DFT results

| Compound | Space group | Case | Functional | Remark | Result | experiment |
|---|---|---|---|---|---|---|
| Ru2NbZrSi2 | Pm | (010) in-plane biaxial strain of +2% | DFT (PBEsol) | doubtful | strain-induced change in total energy 9.305 meV atom⁻¹ | - |
| Ge3Si3N8 | P-6 | (0001) in-plane biaxial strain of +1.5% | MS2 | doubtful | hole effective mass (harmonic mean over directions) 2.643 m_0 | - |
| ZrHfC2 | R-3m | (11-20) in-plane biaxial strain of +2.4% | WC | - | D(E) averaged from about 0.2 eV below to about 0.2 eV above EF 0.151 states/eV per atom; Fermi-surface average of vF 5.955 10⁵ m/s | - |
| Na3Li3CdBr8 | C2/m | +1.5% biaxial strain in the (100) plane, other dimensions held | PW91 | doubtful | hole effective mass (harmonic mean over directions) 1.570 m_0 | - |
| Ge4Si | Imma | (010) in-plane biaxial strain of -3% | DFT (PBE) | - | average volume per atom 22.3 A^3/atom | - |
| Zr2HfPb3O9 | Cmmm | - | DFT-LDA | doubtful | CBM effective mass 0.27 m_0 | - |
| Ga2InSc3N6 | P3m1 | (0001) in-plane biaxial strain of -1.2% | r2SCAN meta-GGA | without LO-TO splitting | ω_max(Γ) 695 cm⁻¹ | - |
| TlFe3O6 | P2/c | - | PBE+U | - | a-axis lattice constant 5.641 Å; b lattice parameter 9.130 Å; c-axis lattice parameter 5.273 Å; β angle of the conventional unit cell 105.5 degrees | - |
| ReBaO3 | P63/mmc | - | SevenNet-l3i5 (machine-learned potential) | doubtful: it relaxed to a cell whose proportions differ from the given one's by over 8% | lowest ω_opt(Γ) (< 0 if imaginary) -42.21 cm⁻¹ | - |
| ZrSiO4 | Cmmm | - | DFT (PBEsol) | without LO-TO splitting | ω_max(Γ) 834 cm⁻¹ | ZrSiO4 (zircon, tetragonal, I41/amd): highest zone-centre phonon = 1008 cm⁻¹ (Raman spectroscopy) |
| In3PSb2 | Imm2 | -1.5% uniaxial strain along [100] | revPBE | - | average volume per atom 33.0 A^3/atom | - |
| Cd6S3SeTe2 | P3m1 | (11-20) in-plane biaxial strain of +1% | PET-OMat-S (machine-learned potential) | - | average volume per atom 30.3 A^3/atom | - |
| WSnO5 | I4mm | - | DFT (PBEsol) | - | average volume per atom 18.7 A^3/atom | - |
| AlGaO3 | R3c | +2.4% uniaxial strain parallel to [0001] | MACE-MPA-0 (machine-learned potential) | - | average volume per atom 9.4 A^3/atom | - |
| 2H epsilon-GaSe | - | - | CHGNet 0.3.0+D3(BJ) (machine-learned potential) | - | lowest ω_opt(Γ) (< 0 if imaginary) 16.88 cm⁻¹ | - |
| GeSe | P63mc | - | PET-OMat-S (machine-learned potential) | doubtful: it includes the strain energy of another functional's geometry | ΔEf -0.12 eV atom⁻¹ | GeSe (Pnma): formation enthalpy = -50.3 kJ/mol (298.15 K, fluorine combustion calorimetry) |
| PtSnNbS6 | Cm | -2.4% equibiaxial strain in (010), other strain components zero | PBE+D3(BJ) | - | D(E) averaged from about 0.2 eV below to about 0.2 eV above EF 0.407 states/eV per atom; strain-induced change in total energy 7.910 meV atom⁻¹; mean in-plane stress σ∥ (positive = tensile) -2.592 GPa | - |
| SnCdO3 | R32 | - | DFT (PBEsol) | - | average volume per atom 13.0 A^3/atom | - |
| Ti2V2Si3Pd | Pmmm | fixed Ti2V2Si3Ge cell | DFT (PBE) | - | D(E) averaged from about 0.2 eV below to about 0.2 eV above EF 0.691 states/eV per atom | - |
| C15 LaNi2 | Fd-3m | +1.5% biaxial strain in the (111) plane | MACE-MPA-0 (machine-learned potential) | - | average volume per atom 16.8 A^3/atom | unstrained LaNi2 (Fd-3m): volume = 16.80 Å³/atom (diffraction) |
| InAlGa2O6 | R3 | - | MACE-MPA-0 (machine-learned potential) | - | C44 74.01 GPa; polycrystalline Poisson's ratio ν (Hill average) 0.302; longitudinal wave speed cL in a polycrystal 6.984 km/s; aggregate shear-wave velocity VS 3.718 km/s; Debye temperature (elastic) 567.5 K | - |
| WHfN2 | P-6m2 | +2% equibiaxial strain in (10-10), other strain components zero | DFT (PBE) | - | D(E) averaged from about 0.2 eV below to about 0.2 eV above EF 0.144 states/eV per atom | - |
| ZnMgO2 | P3m1 | ordered, space group P3m1, 33% unlike pairs | DFT (PBEsol) | - | calculated energy gap 1.53 eV | Mg0.5Zn0.5O (alloy): band gap = 4.5 eV (film) |
| Cd2Ni3Co3C2 | P4mm | (110) in-plane biaxial strain of +1% | PET-OMat-S (machine-learned potential) | - | strain-induced change in total energy 2.043 meV atom⁻¹; mean in-plane stress σ∥ (positive = tensile) 2.853 GPa | - |